Task: estimate the PBE+D3 result for beta-tin silicon [I4₁/amd, #141].
Answer: average DOS within approximately ±0.2 eV of the Fermi level 0.353 states/eV per atom and ⟨vF⟩ 12.61 10⁵ m/s

Task: estimate the DFT-PBE result for rhombohedral PdFe₄ [R3̄m, #166].
Answer: cell volume per atom 12.7 Å³ per atom

Task: estimate the DFT-PBEsol result for CoNiAl2 [P4/mmm] (at 1.5 GPa).
Answer: volume change -0.809 %

Task: estimate the GW (G0W0 from PBE) result for GaInN2 [P3m1].
Answer: theoretical VBM–CBM gap 0.76 eV
Experimentally, In0.5Ga0.5N (alloy, wurtzite, P63mc) has a band gap of 1.75 eV (film, 295 K, optical absorption).

Q: What does DFT-PBE give for monoclinic Ag₆STeBr₂ [C2, #5]?
A: The electron band mass is 0.11 m_0.

Q: What does MACE-MPA-0 (machine-learned potential) give for tetragonal AlCoFe₂ [P4/mmm, #123] (remark: doubtful: it relaxed to a cell whose proportions differ from the given one's by over 8%)?
A: The K0 is 149 GPa.

Task: estimate the DFT-PBEsol result for gamma-copper(I) bromide (+1% isotropic strain within the (001) plane).
Answer: crystallographic density Dx 5.435 g/cc, average nearest-neighbor distance 2.424 Å, minimum first-shell distance around Br 2.424 Å, longest center-to-vertex distance in the Br coordination polyhedron 2.424 Å and relative change in the (001) interplanar spacing -1.580 %
Measurements on unstrained CuBr (γ, F-43m) find a density of 5.137 g/cm³ (289 K, pycnometry).

Q: What does HSEsol give for a 2D form of SnTiS₄ (constrained to the ZrSnS₄ lattice)?
A: The theoretical direct gap Eg,dir is 1.439 eV.

Task: estimate the DFT-PBEsol result for Hf3Nb2CN4 [R-3m].
Answer: unit-cell parameter a 3.158 Å, cell parameter along the c axis 38.77 Å, crystallographic density Dx 11.74 g/cc, average nearest-neighbor distance 2.221 Å, minimum first-shell distance around N 2.228 Å and longest center-to-vertex distance in the N coordination polyhedron 2.269 Å

Q: What does DFT-r2SCAN give for GeSi3O8 [C2]?
A: The electron band mass is 0.58 m_0.

Task: estimate the PBE+D3(BJ) result for hexagonal niobium ditelluride [P6₃/mmc, #194].
Answer: density of states at the Fermi level 1.115 states/eV per atom and energy relative to the 1T phase -7.59 meV atom⁻¹

Q: What does DFT-PBEsol give for LiBO2 [I-42d] (-1.5% uniaxial strain along [001])?
A: The cell volume per atom is 7.1 Å³ per atom.
Experimentally, unstrained LiBO2 (P21/c) has a volume of 9.26 Å³/atom (diffraction).

Task: estimate the DFT-PBE result for rocksalt indium nitride [Fm3̄m, #225] (remark: without LO-TO splitting).
Answer: highest optical phonon frequency at Γ 250 cm⁻¹
Experimentally, InN (F-43m) has a highest zone-centre phonon of 457 cm⁻¹ (film, Raman scattering).

Q: What does r2SCAN+rVV10 give for a 2D form of VTiS₄ (constrained to the HfVS₄ lattice)?
A: The WF is 6.28 eV.

Q: What does PBE+U give for Eu2MgWO6 [Fm-3m]?
A: The unit-cell parameter a is 8.017 Å.

Task: estimate the rev-vdW-DF2 result for tetragonal lead zirconate [P4mm, #99] (+1% isotropic strain within the (001) plane).
Answer: hole effective mass mh* harmonically averaged over directions 0.571 m_0

Q: What does revPBE+SOC give for a 2D form of Sb₂Se₂Te?
A: The electron band mass is 0.11 m_0.

Q: What does DFT-PBEsol give for Ruddlesden–Popper Co₂Sr₃O₅Cl₂ (remark: doubtful)?
A: The largest single-site spin moment (m_max) is 1.234 Bohr magnetons.

Q: What does EAM (force field) give for Co3Ni3Cu2 [Pmm2] (+1% biaxial strain in the (100) plane)?
A: The strain energy is 2.136 meV atom⁻¹ and the mean in-plane normal stress in the tension-positive convention is 2.954 GPa.

Task: estimate the DFT-PBEsol result for tetragonal Cu₂Mg₃O₄Cl₂ [I4/mmm, #139] (remark: doubtful: it relaxed to a cell whose proportions differ from the given one's by over 8%).
Answer: average DOS within approximately ±0.4 eV of the Fermi level 0.147 states/eV per atom

Task: estimate the PBE+D3(BJ) result for AuInI4 [R-3m].
Answer: unit-cell parameter a 4.219 Å, cell parameter along the c axis 78.29 Å, crystallographic density Dx 6.764 g/cc and average nearest-neighbor distance 3.009 Å

Q: What does DFT-PBE give for rhombohedral ZrMnO₃ [R3c, #161]?
A: The largest single-site spin moment (m_max) is 4.253 Bohr magnetons.

Q: What does vdW-DF2 give for rhombohedral Nb₃Zr₂C₂N₃ [R3m, #160] (at 12 gigapascals)?
A: The theoretical VBM–CBM gap is 0.00 eV.

Q: What does DFT (LDA) give for trigonal Ga₆N₃AsP₂ [P31m, #157]?
A: The crystallographic density Dx is 5.341 g/cc, the average nearest-neighbor distance is 2.056 Å, the unit-cell parameter a is 6.052 Å, the cell parameter along the c axis is 5.854 Å and the average distance from the Ga site to its first coordination shell is 2.048 Å.

Q: What does DFT-PBEsol give for rhombohedral ordered Ta₁.₅Nb₁.₅Si [R32, #155]?
A: The E_f is -0.36 eV/atom.

Q: What does MACE-MPA-0 (machine-learned potential) give for Cs2LiBiBr6 [Fm-3m] (-0.5% uniaxial strain along [111])?
A: The cell volume per atom is 36.6 Å³ per atom.

Q: What does DFT-PBEsol give for TiNbMoSi6 [P2] (-1.2% biaxial strain in the (001) plane)?
A: The longest center-to-vertex distance in the Nb coordination polyhedron is 2.729 Å and the relative change in the (001) interplanar spacing is 0.561 %.

Task: estimate the DFT-PBEsol result for tetragonal VTiHf₂N₄ [P4mm, #99] (at 2 gigapascals).
Answer: average DOS within approximately ±0.2 eV of the Fermi level 0.489 states/eV per atom

Task: estimate the DFT-PBE result for Mn3Co3AsSbP [P-6].
Answer: total magnetic moment per atom 1.06 μB/atom

Q: What does DFT-PBEsol give for Sn3Sb2Te6 [C2/m] (+0.5% biaxial strain in the (010) plane)?
A: The longest center-to-vertex distance in the Te coordination polyhedron is 3.185 Å and the relative change in the (010) interplanar spacing is -0.084 %.

Q: What does DFT-PBE give for trigonal ordered Cs₀.₅Na₀.₅I [P3̄m1, #164] (remark: without LO-TO splitting)?
A: The highest optical phonon frequency at Γ is 131 cm⁻¹.

Q: What does DFT-PBEsol give for orthorhombic Sn₃Ag₁₂Sb [Pmm2, #25]?
A: The E_f is -0.04 eV/atom.